| Crystal | Space group | Case | Method | Atomic volume [Å3/atom] | measured |
|---|---|---|---|---|---|
| Ir$_2$OsHf$_2$Ca | P-3m1, trigonal | - | DFT-r2SCAN | 17.7 | - |
| Hf3Nb2Al3 | P63/mcm | - | DFT-PBEsol | 18.4 | - |
| Sc3RuSi3 | Pnma | - | r²SCAN+rVV10 | 17.0 | - |
| Fe | Im-3m | no spin | DFT-r2SCAN | 10.1 | Fe (Im-3m): volume = 11.84 Å³/atom (diffraction) |
| RuBe$_8$Cd$_{15}$O$_{24}$ | P1, triclinic | - | r²SCANh | 11.9 | - |
| GeTe$_2$ (germanium ditelluride) | P-3m1, trigonal | - | vdW-DF3-opt2 | 27.6 | - |
| BiCdS2Cl | Pnma | - | DFT-r2SCAN | 24.2 | volume = 23.76 Å³/atom (293 K, diffraction) |
| Fe$_3$GeTe$_2$ (FGT) | P6$_3$/mmc, hexagonal | - | r²SCAN+rVV10 | 19.5 | - |
| OsTiSi | Ima2, orthorhombic | - | DFT-r2SCAN | 14.2 | - |
| Zr$_6$GaN$_3$ | P2$_1$/m, monoclinic | - | DFT (LDA) | 15.2 | - |
| RbGdMo$_2$O$_8$ (rubidium gadolinium bis(molybdate)) | Pbcn, orthorhombic | - | DFT-r2SCAN | 16.6 | - |
| Cd$_2$MgSe$_2$S | Imm2, orthorhombic | - | r²SCAN+rVV10 | 26.3 | - |
| Sc$_4$Sb$_3$Se | Cmmm, orthorhombic | - | DFT-r2SCAN | 24.2 | - |
| Cd$_7$GeSi$_8$As$_4$P$_{12}$ | P1, triclinic | no spin | r²SCANh | 21.8 | - |
| Ta$_2$Zn$_4$O$_9$ | P-3c1, trigonal | - | DFT-HSE06 | 11.0 | - |
| Sr$_3$GeN$_3$ | R-3, rhombohedral | - | r²SCAN+rVV10 | 18.7 | - |